First-principles data

At the DFT-r2SCAN level, the (110) face of Al3CuNi4 [P4/mmm, no. 123] (6.1 Å thick film) shows a mean distance to the nearest neighbour of 2.397 Å, a distance between the film's outermost nuclei of 4.288 Å and a shortest distance between two atoms of 2.328 Å.

According to MACE-MPA-0 (machine-learned potential), AlFeMnW [F-43m, no. 216] has a volume of 12.7 Å³ per atom.

At the DFT-HSE06 level, the (11-20) face of InSbSe2 [R-3m, no. 166] (10.4 Å thick film) shows a calculated band gap of 0.00 eV.

At the DFT-r2SCAN level, the (10-10) face of HfMgN2 [R-3m, no. 166] (5.5 Å thick film) (remark: doubtful: it includes the strain energy of another functional's geometry) shows a surface energy of 3.55 J/m².

At the DFT-r2SCAN level, Cu substituting for Ga in La2InGa [P4/mmm] (1 in 8) shows a density of states within about 0.4 eV of the Fermi level of 0.644 states/eV per atom.

At the MS-B86bl level, the (10-10) face of GaLaPd [P-62m, no. 189] (18.6 Å thick film) (remark: doubtful: it includes the strain energy of another functional's geometry) shows a surface energy of 1.06 J/m².

In the lab, bulk SrB6 (cubic hexaboride, Pm-3m) shows a band gap of 1.15 eV (single crystal, ARPES). According to DFT-PBEsol, the (110) face of strontium boride [Pm-3m, no. 221] (14.8 Å thick film) has a calculated band gap of 0.00 eV.

At the DFT-HSE06 level, the (10-10) surface of PdNiIn3 [P-3m1] (15.4 Å film) shows a calculated band gap of 0.00 eV.

According to SevenNet-0 (machine-learned potential), CuO4Ru [P21/c, no. 14] has a formation energy of -0.71 eV per atom.

According to PBEsol+DMFT, the (11-20) surface of CuInO3 [R3m] (6.8 Å film) has a largest lasting moment of a d shell in the paramagnet of 0.035 μB and a largest instantaneous moment of a d shell of 0.892 μB.

Experimentally, Na2CO3 (C2/m) has a formation enthalpy of -1131 kJ/mol (298 K). At the DFT-HSE06 level, Na2CO3 [P63/mmc] shows a formation energy of -1.78 eV per atom.

At the DFT (LDA) level, P replacing C in C3OSc8Se3 [R-3m, no. 166] (on 1 of 6 sublattice sites) (remark: doubtful: it includes the strain energy of another functional's geometry) shows a substitution energy of -1.03 eV.

According to DFT-PBEsol, the (110) face of CoGaRuZr [F-43m, no. 216] (4.3 Å thick film) has a density of states within about 0.2 eV of the Fermi level of 0.937 states/eV per atom.

According to PBEsol+DMFT, the (11-20) face of Fe2MnNi [R-3m, no. 166] (3.6 Å thick film) has a largest lasting moment of a d shell in the paramagnet of 3.734 μB and a largest instantaneous moment of a d shell of 3.855 μB.

At the SOGGA level, Ag replacing Mn (site 1 of 2) in FeMn2O6Ta [R3, no. 146] (on 1 of 8 sublattice sites) (remark: doubtful: it includes the strain energy of another functional's geometry) shows a substitution energy of 1.93 eV.

According to MS0, a neutral vacant Nb site in ordered Ta0.5Nb0.5Ru3 [I4/mmm, no. 139] (32-atom simulation cell) has a density of states within about 0.4 eV of the Fermi level of 1.118 states/eV per atom.